Computed values

formula & space group & system & method & remark & result & experimental value \\
\hline
MgCo6Si6 & P6/mmm & on the lattice of MgCo6Ge6 & PBE & - & density of states within about 0.4 eV of the Fermi level 0.557 states/eV per atom & - \\
layered CoLiO₂ & - & - & PBEsol & without LO-TO splitting & highest zone-center phonon 587 cm-1 & highest zone-centre phonon 594 cm⁻¹ (powder, Raman mapping) \\
HfBaH₆ & C2/m, No. 12 & - & PBEsol & - & calculated band gap 0.0 eV & - \\
TiSiC₂ & P3m1, No. 156 & - & PBEsol & - & lowest optical phonon at the zone centre (negative if imaginary) 91.70 cm⁻¹; mean electronic relative permittivity 12.87; long-wavelength refractive index (mean over directions) 3.587 & - \\
orthorhombic perovskite TiBaO₃ & - & +2% (100) biaxial strain & LDA & - & calculated smallest direct gap 2.880 eV & unstrained TiBaO3 (tetragonal, P4mm): smallest direct gap 3.05 eV (single crystal, 298 K, from k^2 extrapolation, optical absorption edge) \\
ZrTi5C2N2 & C2 & - & WC & - & density of states within about 0.2 eV of the Fermi level 0.779 states/eV per atom & - \\
VTi₃Si₂Ge₂ & Pmmm, No. 47 & - & PBE & without LO-TO splitting & highest zone-center phonon 355 cm-1 & - \\
Cd2GeSiN4 & P21 & - & r²SCAN+rVV10 & - & hole mass (harmonic mean over directions) 1.121 m_e & - \\
SnCd₂SiN₄ & Pc, No. 7 & - & HSE06@PBE & - & calculated band gap 1.6 eV & - \\
ordered Sn₀.₁₂₅Si₀.₈₇₅ & Cm, No. 8 & - & HSE06@PBE & - & calculated band gap 0.7 eV & - \\
NiCaRb₂F₆ & R3̄m, No. 166 & - & PBE+U & - & formation energy -3.2 eV/atom & - \\
ordered GeAs₀.₅P₀.₅ & - & two-dimensional (2D) nanosheet & HSE06 & - & calculated band gap 2.2 eV & - \\
CaPbTi2O5S & Amm2 & at 5 GPa & PBE & - & volume 14 Å³/atom & - \\
GeSiCSn & Pm, No. 6 & -1.5% (010) biaxial strain & LAK & - & density of states within about 0.2 eV of the Fermi level 0.291 states/eV per atom & - \\
ReMo₃S₅Se₃ & P3m1, No. 156 & +1.6% (0001) biaxial strain & HSE06 & - & calculated band gap 0.0 eV & - \\
MgCaF₄ & Cmc2₁, No. 36 & - & r2SCAN & doubtful: it includes the strain energy of another functional's geometry & energy relative to the Pmn21 structure -65.79 meV/atom & - \\